{"compound": "ordered Cd0.75Hg0.25S", "space_group": "P-4m2", "method": "GGA-PBE", "volume [Å³/atom]": 26.4}
{"compound": "MgGeN2", "space_group": "I-42d", "method": "r2SCANh", "calculated band gap [eV]": 3.85, "measured": "MgGeN2 (Pna21): band gap = 4.28 eV (film, optical transmittance)"}